Compound & Space group & Case & Theory & Remark & Computed direct band gap [eV] & lab value \\
\hline
α-Ge & - & on the r2SCAN structure & evGW0 & - & 0.84 & - \\
BiKSe2 & R-3m, No. 166 & - & r2SCAN+rVV10 & - & 1.79 & BiKSe2 (alloy, Fm-3m): band gap 0.84 eV (diffuse reflectance) \\
chalcopyrite InLiTe2 & I-42d, No. 122 & on the r2SCAN+rVV10 structure & G0W0 from PBE & - & 2.49 & band gap 1.5 eV (tetragonal, direct) \\
CdTl4I6 & P4/mnc, No. 128 & - & hybrid DFT (HSE06) & - & 2.93 & band gap 2.8 eV (direct) \\
SnMgSrSe4 & Fdd2, No. 43 & - & hybrid DFT (HSE06) & - & 2.87 & - \\
MgCs2Ge3Se8 & P212121, No. 19 & - & DFT (LDA) & - & 1.29 & band gap 2.04 eV (orthorhombic) \\
tetragonal BiOI & P4/nmm & on the r2SCAN+rVV10 structure & r2SCAN0 & - & 3.53 & smallest direct gap 1.94 eV (298 K, optical absorption) \\
SnZnLi2Se4 & Pc, No. 7 & on the r2SCAN structure & evGW0 & - & 3.29 & band gap 1.87 eV (monoclinic) \\
monoclinic NaSbS2 & C2/c & on the r2SCAN structure & CAM-B3LYP & - & 4.13 & NaSbS2 (alloy, Fm-3m): smallest direct gap 2.0 eV (film, optical absorption) \\
olivine FeLiPO4 & - & - & B3LYP & - & 4.12 & - \\
In2Ag2GeSe6 & Cc, No. 9 & on the r2SCAN+rVV10 structure & r2SCAN0 & - & 2.25 & band gap 1.55 eV (300 K, optical absorption edge) \\
monoclinic CuO & C2/c, No. 15 & - & r2SCANh & it relaxed far from the starting structure & 2.02 & - \\
Tl3CuNb2Se12 & P21/c & - & RPBE & it relaxed far from the starting structure & 1.24 & - \\
LiNO3 & R-3c & - & DFT (r2SCAN) & - & 4.03 & - \\
zinc blende InP & - & on the r2SCAN+rVV10 structure & evGW0 & - & 1.51 & band gap 1.3 eV (p-type) \\
3R-CuLaO2 & - & - & DFT (r2SCAN) & - & 2.75 & - \\
SnCdP2 chalcopyrite & - & on the r2SCAN+rVV10 structure & LC-ωPBE & - & 5.67 & band gap 1.17 eV (chalcopyrite, direct, lowest interband transition A) \\
Zn2MoO7Se & P21, No. 4 & - & AM05 & - & 3.79 & - \\
2H-WSe2 & - & - & PBE+U & - & 0.78 & smallest direct gap 1.73 eV (2H) \\
CdBi2S4 & C2/m, No. 12 & on the r2SCAN+rVV10 structure & PBE0 & - & 2.76 & - \\
Cu3SbSe4 & I-42m & - & r2SCAN0 & - & 1.13 & band gap 0.31 eV (300 K, reported gaps scatter widely, probably defects, absorption) \\
pyrochlore Y2Ti2O7 & Fd-3m & on the r2SCAN structure & an optimally tuned hybrid with spin-orbit coupling & - & 4.84 & - \\
antifluorite Li2Te & - & - & r2SCANh & - & 4.30 & - \\
AlI3 & P21/c & - & HSEsol & - & 4.15 & - \\